Calculations on HgCs2I4 (P21, #4) with r²SCAN yield a unit-cell parameter a of 7.997 Å, a cell parameter along the b axis of 8.496 Å and a unit-cell edge length c of 11.10 Å.

Calculations on a (100) film of NbNaK2Se4 (slab thickness of about 12 Å, indexed in the ordered cell, Se atoms nearest the surface replaced with S) with HSE yield an electron affinity χ of 3.4 eV.

With HSE, we obtain for a (100)-oriented GaMgAs surface (C2, #5) (14.8 Å thick layer) a VBM depth below vacuum of 4.6 eV.

With GGA-PBEsol, we obtain for V2AlTiC4 (C2/m, #12) a K0 of 280 GPa.

With HSE, we obtain for Al5ZnSc6 (Cmmm, #65) an electronic density of states near the Fermi level (within about 0.4 eV) of 0.345 states/eV per atom.

Calculations on AlGaMn (P42/mmc, #131) with PBEsol+DMFT yield a largest local d moment surviving at long times in the paramagnet of 1.413 Bohr magnetons and a max. instantaneous d moment of 2.340 Bohr magnetons.

Calculations on Hf(Ni) in gamma-Ni2SiO4 (1 out of 8) with r2SCAN+rVV10 (remark: doubtful: it includes the strain energy of another functional's geometry) yield a substitution energy of -2.6 eV.

Calculations on a (11-20)-oriented Al2NiPtTi2 surface (P-6m2, #187) (6.5 Å thick layer) with r²SCAN yield a theoretical energy gap of 0.0 eV.

With MACE-MPA-0 (machine-learned potential), we obtain for ZnNi2Sc (P4/mmm, #123) an atomic volume of 14 Å^3/atom.

Calculations on neutral Pt(Co) in PtCo2Y5 (Fmmm, #69) (supercell of 32 atoms) with r²SCAN yield an average nearest-neighbor outward relaxation at the defect site of 0.166 Å and a displacement d_max of the most displaced host atom of 0.166 Å.

With HSE, we obtain for Bi(As) in zinc-blende AlAs (1 out of 27) a theoretical widest gap in the density of states around EF of 2.007 eV and a theoretical E_LUMO − E_HOMO of 2.007 eV. Measurements on undoped AlAs (F-43m) find a band gap of 2.16 eV.

With DFT-LDA, we obtain for ordered In0.375Ga0.625As0.875Sb0.125 (P1, #1) a theoretical E_LUMO − E_HOMO of 0.000 eV.

With GGA-PBEsol, we obtain for Sc4CBi2 (I4/mmm, #139) (remark: doubtful: it relaxed to a cell whose proportions differ from the given one's by over 8%) an atomic volume of 21 Å^3/atom.

With r²SCAN, we obtain for WK3S4 (I-43m, #217) a unit-cell parameter a of 7.695 Å, a theoretical density of 3.129 g/cm3, an avg. NN distance rNN of 2.579 Å and a shortest interatomic distance of 2.241 Å.

Calculations on a (010)-oriented AuLaS2 surface (C2/m, #12) (4.6 Å thick layer) with r²SCAN yield an avg. NN distance rNN of 2.403 Å, a z_max − z_min of the slab's atomic positions of 2.728 Å and a shortest interatomic distance of 2.290 Å.

With HSE, we obtain for ordered Hg0.5Zn0.5S (Cm, #8) an atomic volume of 23 Å^3/atom.